Calculated properties

PBEsol gives Mg2AuCu (#225) (remark: doubtful: two programs disagree under PBEsol) a phonon-limited resistivity at 300 K of 5.7 μΩ cm.

GW (G0W0@HSE06) predicts that TeSeO6 (#148) (under uniaxial strain of -1.2% in the [0001] direction) has a calculated band gap of 3.37 eV.

MN15 gives GeSe2 (germanium diselenide) (#122) a calculated band gap of 4.13 eV. Experimentally, GeSe2 (amorphous) has an optical gap of 2.25 eV.

HSE06+D3 predicts that 3R-molybdenum diselenide (under uniaxial strain of +1% in the [1-100] direction) has a calculated smallest direct gap of 1.959 eV, an energy relative to the unstrained cell of 1.046 meV/atom and a uniaxial stress, positive in tension of 1.767 GPa. Experiment gives unstrained MoSe2 (P63/mmc) a smallest direct gap of 1.54 eV (spectroscopic ellipsometry).

PET-OMat-S (machine-learned potential) gives InScAl2Sb4 (#82) an elastic constant C44 of 17.61 GPa, a Poisson's ratio (Hill average) of 0.349, a longitudinal speed of sound in a polycrystal of 3.775 km/s, a transverse speed of sound in a polycrystal of 1.815 km/s and an elastic Debye temperature of 188.8 K.

SevenNet-0 (machine-learned potential) predicts that TaRh2B4 (#71) (under uniaxial strain of -0.75% in the [001] direction) (remark: doubtful: it relaxed to a cell whose proportions differ from the given one's by over 8%) has an energy relative to the unstrained cell of 0.306 meV/atom and a uniaxial stress, positive in tension of -1.358 GPa.

rigid-ion Morse (force field) predicts that ZnGeO3 (Amm2) (+1.6% uniaxial strain along [010]) has an energy relative to the unstrained cell of 2.182 meV/atom and a uniaxial stress, positive in tension of 3.142 GPa.

vdW-DF3-opt2 predicts that Ti2PdSb3 (#115) (lattice fixed to that of Hf2PdSb3) has a calculated band gap of 0.00 eV.

PBEsol gives VZrCN (R3m) an elastic constant C13 of 171.2 GPa, an elastic constant C33 of 503.8 GPa, an elastic constant C44 of 202.2 GPa, a Poisson's ratio (Hill average) of 0.231, a longitudinal speed of sound in a polycrystal of 8.803 km/s and a transverse speed of sound in a polycrystal of 5.207 km/s.

HSE06 gives Hf4RuCo (#97) a volume of 18.9 Å³/atom.

PBEsol+D3(BJ) gives Li2CaSe2 (P-3m1) a calculated band gap of 2.80 eV.

PET-OMat-S (machine-learned potential) gives HfNb5 (#65) (lattice fixed to that of TaNb5) a lowest optical phonon at the zone centre (negative if imaginary) of 101.0 cm⁻¹.